First-principles data

1. hexagonal Sc2GaAlO6 (P-6m2, No. 187), (11-20) plane strained biaxially by -2.4%: GGA-PBEsol mean atomic volume 10.4 A^3/atom
2. monoclinic HfZr3Si2Ge2 (Pm, No. 6): optB88-vdW mean atomic volume 18.4 A^3/atom
3. cubic cesium lead trichloride (Pm-3m, No. 221): PET-OMat-S (machine-learned potential) mean atomic volume 37.7 A^3/atom [observed: volume = 35.22 Å³/atom (diffraction)]
4. trigonal Ge3Ta5C5Sn3 (P3m1, No. 156), 8 GPa: rev-vdW-DF2 mean atomic volume 16.6 A^3/atom
5. hexagonal Cd2In2O5 (P63/mmc, No. 194): MACE-MPA-0 (machine-learned potential) mean atomic volume 15.3 A^3/atom
6. tetragonal PbCdHgSn2S5 (I4mm, No. 107): PET-OMAD-S (machine-learned potential) mean atomic volume 22.6 A^3/atom
7. hexagonal Cu2CdSn (P-6m2, No. 187), (11-20) plane strained biaxially by +2.4%: GGA-PBE mean atomic volume 19.2 A^3/atom
8. tetragonal Sr2ZrTiO6 (P4mm, No. 99): MACE-MPA-0 (machine-learned potential) mean atomic volume 13.8 A^3/atom
9. hexagonal LaRu3Si2 (P6/mmm, No. 191), (10-10) plane strained biaxially by -1%: GGA-PBEsol mean atomic volume 16.2 A^3/atom [observed: unstrained LaRu3Si2 (P63/m): volume = 16.55 Å³/atom (diffraction)]
10. LiAuB2C2 (P-3m1): PET-OMat-S (machine-learned potential) mean atomic volume 10.8 A^3/atom
11. hexagonal MoSnS2Te2 (P-6m2, No. 187), 4.5 GPa: LDA mean atomic volume 20.6 A^3/atom
12. monoclinic PdNiGeSi (Pm, No. 6), -3% [100] uniaxial strain: PET-OMat-S (machine-learned potential) mean atomic volume 14.4 A^3/atom